Ca₄ClN₂ (space group R-3m) was studied in r2SCAN+rVV10, where its shear modulus equals 18 GPa and its Young's modulus equals 48 GPa.
Within r2SCAN meta-GGA, La₄O₃₆Ta₁₁V (space group P1) is found to have a calculated band gap of 2.15 eV.
In experiments on Ag2GeS3 (Cmc21), the smallest direct gap is 2.13 eV (powder, UV-vis diffuse reflectance) and the band gap is 1.98 eV (optical absorption edge). Within HSE06 hybrid DFT, Ag₂GeS₃ (space group Pnnm) is found to have a calculated least direct gap of 2.04 eV and a calculated band gap with spin-orbit coupling of 2.03 eV.
The (11-2) surface of GaAlSe3 (space group Cc) was studied in r2SCAN+rVV10, where its surface energy equals 0.54 J/m2.
Within r2SCAN meta-GGA, silver antimonate (space group Fd-3m) (elements: metals) is found to have an energy of the cheapest swap of two unlike atoms of 4.95 eV.
Within r2SCANh, Tl3BaSr8Nb12O39N (space group Pm) (no spin) is found to have a calculated band gap of 2.29 eV.
Within r2SCAN meta-GGA, TiPt2 (space group Immm) is found to have an energy above competing phases of 43 meV/atom and a states at Fermi level of 0.57 per eV per atom.
H₂MgO₄Sn (space group C2/m) was studied in r2SCAN+rVV10, where its density equals 4.37 g/cm³, its energy above competing phases equals 34 meV/atom and its cohesive energy equals 4.58 eV/atom.
Within r2SCAN meta-GGA, Y10Pt5Bi (space group Aea2) is found to have a bulk modulus of 71 GPa.
Within DFT (PBEsol), a (11-20)-oriented surface of Al₂Co₃Ga₄Ir₂ (space group P-3m1) (spin polarization neglected) is found to have a surface energy of 1.76 J/m2.
Within r2SCAN meta-GGA, a (10-17)-oriented surface of Al₄Fe₅Ni (space group R3m) is found to have a surface energy of 2.04 J/m2.
Al₂Hf₂O₁₂SiSr₃ (space group I4₁/acd) was studied in HSE06 hybrid DFT, where its net moment equals 0.00 μB/atom.